Computed values

Within DFT-PBEsol, TiZrN2 in P-6m2 (on the lattice of HfZrN2) is found to have a calculated bandgap energy of 0.0 eV.
WHfSi in I4mm, No. 107 was studied in revPBE, where its calculated bandgap energy equals 0.0 eV.
FeSeS in Pmn2$_1$, No. 31 was studied in DFT-PBEsol, where its calculated bandgap energy equals 0.5 eV.
In the lab, B (amorphous) shows a smallest direct gap of 1.38 eV (film, from spectral dependence of imaginary permittivity, optical constants). alpha-rhombohedral B (at 10 GPa) was studied in PBE+D3, where its calculated direct band gap equals 1.570 eV.
Experimentally, ScAs (Fm-3m) has a volume of 20.39 Å³/atom (diffraction). Within PET-OMAD-S (machine-learned potential), rock-salt ScAs in Fm-3m is found to have a mean atomic volume of 20 Å³ per atom.
In experiments on Li (Im-3m), the resistivity is 8.55 μΩ cm (273 K, conductivity). Within DFT-PBEsol, 9R Li is found to have an electrical resistivity at 300 K of 10 μΩ-cm.
Within PET-OMAD-S (machine-learned potential), PbSnS$_2$ in R$\bar{3}$m, No. 166 is found to have a mean atomic volume of 25 Å³ per atom.
Experiment gives ZnSnAs2 (I-42d) a transverse speed of sound of 2.49 km/s and a Debye temperature of 271 K (chalcopyrite, calorimetric, 0 K value, low-temperature specific heat). chalcopyrite ZnSnAs$_2$ was studied in PET-OMAD-S (machine-learned potential), where its elastic modulus C$_{44}$ equals 38.76 GPa, its isotropic Poisson ratio (VRH) equals 0.287, its polycrystalline P-wave velocity equals 4.181 km s⁻¹, its transverse elastic wave velocity in the polycrystal equals 2.286 km s⁻¹ and its Debye temperature from elastic wave velocities equals 259.4 K.
Within PET-OMAD-S (machine-learned potential), Ca$_3$Bi$_2$ in P$\bar{3}$m1, No. 164 is found to have an elastic modulus C$_{44}$ of 20.89 GPa, an isotropic Poisson ratio (VRH) of 0.317, a polycrystalline P-wave velocity of 3.059 km s⁻¹, a transverse elastic wave velocity in the polycrystal of 1.585 km s⁻¹ and a Debye temperature from elastic wave velocities of 163.4 K.
In experiments on LuN (Fm-3m), the band gap is 1.6 eV (rock-salt). B1 LuN was studied in DFT-r2SCAN, where its calculated bandgap energy equals 0.2 eV.
Experimentally, InP (F-43m) has a volume of 25.03 Å³/atom (diffraction). wurtzite InP was studied in DFT-PBEsol, where its mean atomic volume equals 25 Å³ per atom.
Within GW (G0W0 from PBE), ordered Sc$_{0.5}$Ga$_{0.5}$N in P$\bar{4}$m2, No. 115 (on the lattice of ScAlN2) is found to have a calculated bandgap energy of 3.1 eV.
Experimentally, AuGa2 (Fm-3m) has a resistivity of 13 μΩ cm (295 K, quoted from Jan et al.). Within DFT-r2SCAN, AuGa2 in Fm-3m is found to have an electrical resistivity at 300 K of 10 μΩ-cm.
RuCu$_2$Al in Fm$\bar{3}$m, No. 225 was studied in DFT-r2SCAN, where its mean atomic volume equals 13 Å³ per atom.
In the lab, OsO2 (P42/mnm) shows a volume of 10.75 Å³/atom (diffraction). Within DFT-r2SCAN, rutile-type OsO$_2$ is found to have a mean atomic volume of 11 Å³ per atom.
Within PET-OMAD-S (machine-learned potential), AgCuAl$_2$ in P2/m, No. 10 is found to have an E$_{form}$ of -0.1 eV/atom.
Within DFT-PBE, delafossite CuInO$_2$ in R$\bar{3}$m, No. 166 is found to have a Voigt–Reuss–Hill shear modulus of 35.91 GPa, an E$_{VRH}$ of 97.95 GPa, an elastic modulus C$_{11}$ of 163.1 GPa, an elastic modulus C$_{12}$ of 68.38 GPa and an elastic modulus C$_{13}$ of 92.72 GPa.
When LaTe (Fm-3m) is measured, the volume is 32.91 Å³/atom (diffraction). Within DFT-PBE, NaCl-type LaTe is found to have a mean atomic volume of 34 Å³ per atom.
HAlO$_2$ in Pmn2$_1$, No. 31 (+3% biaxial strain in the (001) plane) was studied in r2SCAN+rVV10, where its CBM effective mass equals 0.39 m0.
In experiments on Sr2TiO4 (I4/mmm) at ambient pressure, the volume is 13.58 Å³/atom (diffraction). Ruddlesden-Popper Sr2TiO4 in I4/mmm (at 2 GPa) was studied in DFT-PBEsol, where its mean atomic volume equals 13 Å³ per atom.
Experiment gives unstrained PdCu (Pm-3m) a band gap of 0 eV (metallic, no gap). CsCl-type PdCu (+1% uniaxial strain along [110]) was studied in DFT (LDA), where its calculated bandgap energy equals 0.0 eV.
Within DFT-PBEsol, ScSe in P6$_3$/mmc, No. 194 (on the lattice of ScTe) is found to have an electronic density of states near the Fermi level (within about 0.2 eV) of 0.857 states/eV per atom, a mean Fermi velocity ⟨v$_F$⟩ of 3.008 10⁵ m/s, a Voigt–Reuss–Hill shear modulus of 27.64 GPa, an E$_{VRH}$ of 63.72 GPa, an elastic modulus C$_{11}$ of 60.33 GPa and an elastic modulus C$_{12}$ of 1.30 GPa.
Within DFT-PBEsol, Sc$_2$InN$_3$ in I4/mmm, No. 139 (+1.2% uniaxial strain along [001]) is found to have a transverse elastic wave velocity in the polycrystal of 4.722 km s⁻¹ and a Debye temperature from elastic wave velocities of 685.5 K.
As measured, ZrV2 (Fd-3m) has a Debye temperature of 219 K (Laves phase, calorimetric). MgCu2-type ZrV$_2$ was studied in DFT-PBEsol, where its isotropic Poisson ratio (VRH) equals 0.456, its polycrystalline P-wave velocity equals 5.018 km s⁻¹, its transverse elastic wave velocity in the polycrystal equals 1.424 km s⁻¹ and its Debye temperature from elastic wave velocities equals 192.2 K.
Within DFT-PBEsol, CaF2-type CoSi$_2$ (at 15 GPa) is found to have an electron-phonon coupling strength λ of 0.341 and an electron mean free path λ (300 K) of 12.84 nm.
MoTiC$_2$ in P$\bar{3}$m1, No. 164 was studied in PBE+SOC, where its electronic density of states near the Fermi level (within about 0.2 eV) equals 0.497 states/eV per atom and its mean Fermi velocity ⟨v$_F$⟩ equals 3.076 10⁵ m/s.
As measured, unstrained CdS (F-43m) has a volume of 24.81 Å³/atom (diffraction). zinc-blende CdS in F-43m (+1% biaxial strain in the (111) plane) was studied in MACE-MPA-0 (machine-learned potential), where its mean atomic volume equals 27 Å³ per atom.
InAl2N3 in P3m1 (-3% biaxial strain in the (0001) plane) was studied in r2SCAN+rVV10, where its calculated direct band gap equals 1.376 eV.
antifluorite Na$_2$S was studied in DFT-PBE, where its CBM effective mass equals 0.29 m0.
TaTiC$_2$ in P$\bar{4}$m2, No. 115 (on the lattice of TaSiC2) was studied in DFT-r2SCAN, where its electrical resistivity at 300 K equals 15 μΩ-cm.
CaAl$_2$Se$_4$ in I$\bar{4}$, No. 82 was studied in DFT-PBEsol, where its elastic modulus C$_{33}$ equals 26.16 GPa, its elastic modulus C$_{44}$ equals 16.75 GPa, its isotropic Poisson ratio (VRH) equals 0.271, its polycrystalline P-wave velocity equals 3.597 km s⁻¹, its transverse elastic wave velocity in the polycrystal equals 2.015 km s⁻¹ and its Debye temperature from elastic wave velocities equals 227.5 K.
As measured, BPO4 (I-4) has a volume of 10.38 Å³/atom (diffraction). Within DFT-r2SCAN, cristobalite-like BPO$_4$ is found to have a mean atomic volume of 11 Å³ per atom.